Simulation summary

Within EAM (force field), rhombohedral Co2CuAl2 (R3m, rhombohedral) is found to have a cell volume per atom of 13 Å³ per atom. Within WC, hexagonal TaWCrC (P-6m2, hexagonal) is found to have a DOS within ~0.4 eV of E_F of 0.757 states/eV per atom. tetragonal Ba3PbHf2O9 (P4/mmm, tetragonal) was studied in MACE-MPA-0 (machine-learned potential), where its bulk modulus equals 134 GPa. monoclinic NaFeSe2O8 (C2/m, monoclinic) was studied in PBE+U, where its largest local magnetic moment (spin contribution) equals 4.330 Bohr magnetons. cubic bismuth oxide (Fd-3m, cubic) was studied in rev-vdW-DF2, where its cell volume per atom equals 18 Å³ per atom. In experiments on Bi2O3 (P-421c), the volume is 16.88 Å³/atom (diffraction). monoclinic ordered NbAs0.25P0.75 (C2, monoclinic) (-3% (001) biaxial strain) was studied in LDA, where its longest Nb bond length in the first coordination shell equals 2.561 Å and its relative change in the (001) interplanar spacing equals 1.298 %. rhombohedral Zn2HfSnO6 (R3, rhombohedral) (+2.4% (11-20) biaxial strain) was studied in PBEsol, where its cell parameter along the c axis equals 14.53 Å, its crystallographic density D_x equals 7.444 g/cm3, its mean NN distance equals 2.003 Å, its distance from oxygen to the closest atom in its first coordination shell equals 1.970 Å, its longest O bond length in the first coordination shell equals 2.407 Å and its relative change in the (11-20) interplanar spacing equals -2.067 %. Within PBE+D3(BJ), TaW2MoSe8 (Pmm2) is found to have a cell volume per atom of 20 Å³ per atom. Within PBE, tetragonal PtNi4Ti5 (P4/mmm, tetragonal) (constrained to the PtNi4Al5 lattice) is found to have a DOS within ~0.2 eV of E_F of 1.278 states/eV per atom. rhombohedral Pd5BiSn (R3m, rhombohedral) was studied in LAK (remark: doubtful: it includes the strain energy of another functional's geometry), where its enthalpy of formation equals -0.2 eV per atom. Within MACE-MPA-0 (machine-learned potential), rock-salt lead telluride is found to have a cell volume per atom of 35 Å³ per atom. Experimentally, it has a volume of 33.90 Å³/atom (diffraction). Within optB88-vdW, rock-salt indium phosphide is found to have an elastic stiffness c44 of 27.16 GPa. Within PBEsol, orthorhombic ordered W0.5Mo0.5O3 (Pmm2, orthorhombic) (under biaxial strain of +2% in the (010) plane, other dimensions fixed) is found to have a mean NN distance of 1.827 Å, a distance from molybdenum to the closest atom in its first coordination shell of 1.716 Å and a longest Mo bond length in the first coordination shell of 1.935 Å. orthorhombic ordered Na0.25Li0.75H (Pmmm, orthorhombic) (-1.5% (100) biaxial strain) was studied in PBE, where its unit-cell parameter a equals 2.989 Å, its b equals 4.208 Å, its cell parameter along the c axis equals 5.961 Å, its crystallographic density D_x equals 1.060 g/cm3, its mean NN distance equals 2.038 Å and its distance from lithium to the closest atom in its first coordination shell equals 1.988 Å. Within PBE, BiAlO3 (R32) is found to have a calculated E_g of 1.2 eV. zinc-blende gallium phosphide was studied in PBE+rVV10L, where its VRH shear modulus G equals 51.15 GPa, its Hill-averaged Young's modulus equals 126.4 GPa, its elastic stiffness c11 equals 127.3 GPa, its elastic stiffness c12 equals 55.61 GPa and its elastic stiffness c44 equals 64.91 GPa. Measurements on GaP (F-43m) find a shear modulus of 55.3 GPa (isotropic average of measured elastic constants), a Young's modulus of 140 GPa, a C11 of 142 GPa (293 K), a C12 of 63 GPa (293 K) and a C44 of 71.6 GPa (zincblende).